DFT results

We ran GGA-PBEsol on rhombohedral PtAu in R-3m, No. 166 ((0001)-plane biaxial strain: -1.6%) and found that its cell volume per atom is 16 Å3/atom.
When orthorhombic Cr2MoO9 in Cmmm, No. 65 (at 5 GPa) is calculated with GGA-PBE (remark: doubtful), the cell volume per atom is 13 Å3/atom.
We ran rVV10 on CuAl2 in I4/mmm and found that its cell volume per atom is 15 Å3/atom. In experiments on CuAl2 (I4/mcm), the volume is 14.96 Å³/atom (diffraction).
We ran MACE-MPA-0 (machine-learned potential) on tetragonal Sr2TiRuO6 in I4/m, No. 87 ((100)-plane biaxial strain: -2.4%) and found that its cell volume per atom is 12 Å3/atom.
We ran GFN1-xTB (tight binding) on Co3NiSi8 in Cmmm (at 10 GPa) and found that its cell volume per atom is 13 Å3/atom.
We ran GGA-PBEsol on monoclinic W2TiRuO8 in P2/m, No. 10 ((001)-plane biaxial strain: +1%) and found that its cell volume per atom is 11 Å3/atom.
When hexagonal CaZn5 in P6/mmm, No. 191 is calculated with GGA-PBE, the cell volume per atom is 18 Å3/atom.
We ran r²SCAN on LaRu2Ge2 in I4/mmm and found that its cell volume per atom is 19 Å3/atom.
We ran EAM (force field) on rhombohedral CoCuAl2 in R3m, No. 160 (remark: doubtful: it relaxed to a cell whose proportions differ from the given one's by over 8%) and found that its cell volume per atom is 14 Å3/atom.
We ran GGA-PBEsol on Sn2Ge3SiN8 in Cm and found that its cell volume per atom is 11 Å3/atom.
We ran PET-OMat-S (machine-learned potential) on monoclinic Ta3Ir2Co6Al in Cm, No. 8 and found that its cell volume per atom is 13 Å3/atom.
We ran SevenNet-0 (machine-learned potential) on 21R-SiC (uniaxially strained by +0.75% along [0001]) and found that its cell volume per atom is 11 Å3/atom. In the lab, unstrained SiC (P3m1) shows a volume of 10.34 Å³/atom (diffraction).
When NbMo3S8 in P-6m2 (-0.75% uniaxial strain along [0001]) is calculated with GFN1-xTB (tight binding) (remark: doubtful: it relaxed to a cell whose proportions differ from the given one's by over 8%), the cell volume per atom is 17 Å3/atom.
We ran GGA-PBE on cubic Ta7W in Im-3m, No. 229 ((001)-plane biaxial strain: +4.5%) and found that its cell volume per atom is 18 Å3/atom.
When rhombohedral GdPd9Tl2 in R-3m, No. 166 is calculated with PBE+U, the cell volume per atom is 19 Å3/atom.
When tetragonal Si5C3Ge2 in I-4m2, No. 119 ((001)-plane biaxial strain: -0.8%) is calculated with GFN1-xTB (tight binding), the cell volume per atom is 15 Å3/atom.
We ran MACE-MPA-0 (machine-learned potential) on tetragonal Ba2GaTaO6 in P4/mmm, No. 123 ((100)-plane biaxial strain: -1.2%) and found that its cell volume per atom is 14 Å3/atom.
We ran vdW-DF2 on WTiO4 in Pmmm (+3% biaxial strain in the (100) plane) and found that its cell volume per atom is 12 Å3/atom.
We ran optB88-vdW on trigonal ordered In0.5Ga1.5BN3 in P3m1, No. 156 and found that its cell volume per atom is 11 Å3/atom.
When tetragonal LaRh2InSb in I4mm, No. 107 is calculated with GGA-PBEsol, the cell volume per atom is 22 Å3/atom.
We ran MACE-MPA-0 (machine-learned potential) on rhombohedral ordered ZnS0.5Se0.5 in R3m, No. 160 and found that its cell volume per atom is 22 Å3/atom.
When LiAlCl2Br2 in Cm is calculated with PET-OMAD-S+D3(BJ) (machine-learned potential), the cell volume per atom is 21 Å3/atom.
When tetragonal CoNiSi4 in P4/mmm, No. 123 ((001)-plane biaxial strain: +1%) is calculated with GGA-PBEsol, the cell volume per atom is 13 Å3/atom.
When hexagonal MoP in P6_3/mmc, No. 194 is calculated with GGA-PBE, the cell volume per atom is 15 Å3/atom. Experiment gives MoP (P-6m2) a volume of 14.35 Å³/atom (diffraction).